Calculated properties

At the SCAN level, Cs2Y2S3Te in P3m1 (-4.5% biaxial strain in the (0001) plane) shows an atomic volume of 29 A^3/atom.
At the GGA-PBEsol level, SrLaAl2Si2 in P-3m1 shows a formation energy of -0.5 eV atom⁻¹.
According to SCAN+rVV10, GaAl2Sb3 in P3m1 (at 6 GPa) has a computed Eg of 1.0 eV.
According to r²SCAN, cubic silicon hexaboride has an atomic volume of 10 A^3/atom. When SiB6 (Pm-3m) is measured, the volume is 10.06 Å³/atom (diffraction).
According to QSGW, α-tin monosulfide in Pnma ((001)-plane biaxial strain: -3%) has a computed Eg of 1.3 eV. Experiment gives unstrained SnS (alpha-SnS, orthorhombic Pnma) a band gap of 1.05 eV.
At the PET-MAD-S 1.6 (machine-learned potential) level, CaSnF6 in Fm-3m shows a formation energy of -3.3 eV atom⁻¹.
At the r²SCAN level, MgCu2SiSSe3 in Cm shows a lowest q = 0 optical phonon frequency ν_opt (minus sign if imaginary) of 65.34 cm^-1, a relative permittivity εr (electronic contribution, averaged over directions) of 6.887 and an isotropically averaged refractive index n(λ → ∞) of 2.624.
At the r2SCAN+rVV10 level, GaAl3N3P in P3m1 shows an atomic volume of 13 A^3/atom.
At the GGA-PBEsol level, Cu2InAlSeS3 in P1 shows an aggregate shear-wave velocity VS of 2.526 km s⁻¹ and a Debye temperature ΘD from the average sound velocity of 310.3 K.
At the r²SCAN level, Sr2Rh3Zn in R-3m shows an atomic volume of 19 A^3/atom.
According to r2SCAN+rVV10, SnZnSe2 in P63mc has an orientationally averaged effective hole mass (harmonic average) of 0.458 m_0.
According to GGA-PBEsol, Cd5PbSSe5 in R3 has a Debye temperature ΘD from the average sound velocity of 140.3 K.